[HSE06+D3] InSe (C2/m), -2% uniaxial strain along [100]: a = 11.29 Å, b = 4.070 Å, c-axis lattice parameter = 5.300 Å, density = 5.583 g/cm³, average nearest-neighbour interatomic distance = 2.655 Å, minimum first-shell distance around Se = 2.655 Å; vs expt.: unstrained InSe (phase not stated): density = 5.55 g/cm³
[DFT-PBEsol] PtCu3 intermetallic (Pmm2): a = 2.736 Å, b = 4.213 Å, c-axis lattice parameter = 4.352 Å, density = 12.77 g/cm³, average nearest-neighbour interatomic distance = 2.559 Å, minimum first-shell distance around Cu = 2.550 Å
[DFT-r2SCAN] TaWIr3Co3 intermetallic (Amm2), pressurized to 5 GPa: a = 4.293 Å, b = 5.375 Å, c-axis lattice parameter = 9.155 Å, density = 17.58 g/cm³, average nearest-neighbour interatomic distance = 2.586 Å, minimum first-shell distance around W = 2.559 Å
[DFT-r2SCAN] ZrTa4Mo intermetallic (Amm2), +1.5% biaxial strain parallel to (010): a = 4.816 Å, b = 3.231 Å, c-axis lattice parameter = 14.27 Å, density = 13.63 g/cm³, average nearest-neighbour interatomic distance = 2.791 Å, minimum first-shell distance around Ta = 2.762 Å
[DFT-r2SCAN] Mg3Se2S (Pm): a = 7.176 Å, b = 4.143 Å, c-axis lattice parameter = 10.34 Å, density = 2.919 g/cm³, average nearest-neighbour interatomic distance = 2.501 Å, lattice angle β of the conventional cell = 103.4 °
[DFT-r2SCAN] Rh4InAl3 intermetallic (P4/mmm): a = 4.268 Å, c-axis lattice parameter = 6.194 Å, density = 8.940 g/cm³, average nearest-neighbour interatomic distance = 2.615 Å, minimum first-shell distance around Al = 2.592 Å, maximum distance from Al to its first-shell neighbors = 3.097 Å
[r2SCAN+D3(BJ)] CS2 (Cmce), pressurized to 0.5 GPa: a = 6.033 Å, b = 5.282 Å, density = 1.740 g/cm³, average nearest-neighbour interatomic distance = 1.552 Å, mean first-shell distance ⟨R⟩ for the S site = 1.552 Å; vs expt.: CS2 (Cmce): a = 6.344, b = 5.524, c = 8.997 Å (single crystal, 143 K, single-crystal X-ray diffraction, on the paper's own axes); CS2 (Cmce) at ambient pressure: density = 1.554 g/cm³
[DFT-PBEsol] VAl12 intermetallic (Im-3): a = 7.520 Å, density = 2.927 g/cm³, average nearest-neighbour interatomic distance = 2.687 Å
[DFT-r2SCAN] Co4Cu5Ni intermetallic (P2/m), +1.6% [100] uniaxial strain: a = 4.558 Å, b = 2.432 Å, c-axis lattice parameter = 10.41 Å, density = 9.001 g/cm³, average nearest-neighbour interatomic distance = 2.429 Å, minimum first-shell distance around Cu = 2.432 Å
[rVV10] Mo2CrS2Se4 (P3m1) (remark: not the ground state; doubtful): a = 3.273 Å, c-axis lattice parameter = 19.65 Å, density = 5.682 g/cm³, average nearest-neighbour interatomic distance = 2.492 Å
[DFT-r2SCAN] Mn2CrGeS6 (R3): a = 6.145 Å, c-axis lattice parameter = 16.54 Å, density = 3.932 g/cm³, average nearest-neighbour interatomic distance = 2.414 Å
[DFT-HSE06] Cs4Mg2Cd2Sb3P (Fmm2), pressurized to 1.5 GPa: a = 9.513 Å, b = 9.544 Å, c-axis lattice parameter = 17.44 Å, density = 5.039 g/cm³, average nearest-neighbour interatomic distance = 3.077 Å, ⟨d⟩ from the P site to its 4 NNs = 2.697 Å